At the MS-B86bl level, LiTeO3F (C2/m, No. 12) shows a mean electron effective mass of 0.70 m_e. According to r2SCAN+SOC, Al2NbC2 (R-3m, No. 166) has a volume of 11.9 Å³/atom. According to PBEsol, Sc2In2YN5 (R-3m) has a bulk modulus of 189 GPa. According to SevenNet-0+D3(BJ) (machine-learned potential), TiAgKF6 (P312, No. 149) has a volume of 17.2 Å³/atom. According to HISS, LiFeF4 (I-4) has an elastic constant C44 of 5.46 GPa, a largest spin moment on one atom of 4.129 μB, a Poisson's ratio (Hill average) of 0.233, a longitudinal speed of sound in a polycrystal of 2.955 km/s, a transverse speed of sound in a polycrystal of 1.744 km/s and an elastic Debye temperature of 196.5 K. According to HSE06, Zn3Mg2S4Se (I-4m2, No. 119) has a computed smallest direct gap of 3.477 eV. According to r2SCAN+SOC, Zn2AgAu2Ca (P-3m1, No. 164) ((0001) plane strained biaxially by -3%) has a density of states within about 0.2 eV of the Fermi level of 0.351 states/eV per atom, an energy relative to the unstrained cell of 19.66 meV/atom and a mean in-plane stress, positive in tension of -5.354 GPa. At the HSE06 level, Zr2Hf2CN3 (Pmmm, No. 47) (remark: doubtful: it includes the strain energy of another functional's geometry) shows a formation energy of -1.72 eV/atom. At the MGGAC level, Ba4Po3S (Pm-3m, No. 221) shows a hole mass (harmonic mean over directions) of 0.437 m_e. At the PBE0 level, BiPO4 (bismuth phosphate) (Cmcm, No. 63) shows a computed band gap of 5.94 eV. Experiment gives BiPO4 (phase not stated) a band gap of 3.85 eV. According to PBEsol, Ag3SF2 (C2/m, No. 12) has a density of states within about 0.4 eV of the Fermi level of 0.263 states/eV per atom. At the PBEsol level, AuScGe (F-43m, No. 216) (-1.6% strain applied along the [111] axis) shows a volume of 19.6 Å³/atom. Measurements on unstrained AuScGe (P63mc) find a volume of 18.34 Å³/atom (diffraction). At the r2SCAN0 level, ordered Mg0.5Zn0.5O (P4/nmm, No. 129) (at 8 GPa) shows a computed smallest direct gap of 6.365 eV. When Mg0.5Zn0.5O (alloy, P63mc) is measured, the band gap is 4.5 eV (film). According to r²SCAN, PbRhZrLi (F-43m, No. 216) has a volume of 17.4 Å³/atom. According to r²SCAN, RuMoV2 (Fm-3m, No. 225) has a formation energy of -0.31 eV/atom. According to r²SCAN, TiMnRhSn (F-43m) has a formation energy of -0.41 eV/atom. At the r²SCAN level, GaSeS (Pmna, No. 53) (remark: without LO-TO splitting) shows a highest zone-center phonon frequency of 411 cm-1. According to r²SCAN, Hf2Ba3O7 (I4/mmm, No. 139) (+1.5% biaxial strain in (100), no Poisson relaxation) has a static dielectric constant of 35.8. At the PET-OMat-S (machine-learned potential) level, BaSb2Bi (C2/m, No. 12) shows a formation energy of -0.44 eV/atom. According to MACE-MPA-0 (machine-learned potential), Al6Rh4TiTa (I4/mmm, No. 139) has a transverse speed of sound in a polycrystal of 3.392 km/s and an elastic Debye temperature of 462.1 K. At the MACE-MPA-0 (machine-learned potential) level, ordered Sn0.5Ge1.5Pb3 (I-4m2, No. 119) (remark: without LO-TO splitting) shows a highest zone-center phonon frequency of 156 cm-1. According to AM05, Ga2ZnTi (P4/mmm, No. 123) has a formation energy of -0.44 eV/atom. At the HSE06 level, NiAs-type magnesium selenide (remark: doubtful: it includes the strain energy of another functional's geometry) shows a formation energy of -1.40 eV/atom. Experimentally, MgSe (phase not stated) has a formation enthalpy of -272.9 kJ/mol, or -1.414 eV/atom. According to r2SCAN+SOC, AlGaHgSc (Pmmm, No. 47) has a computed band gap of 0.00 eV.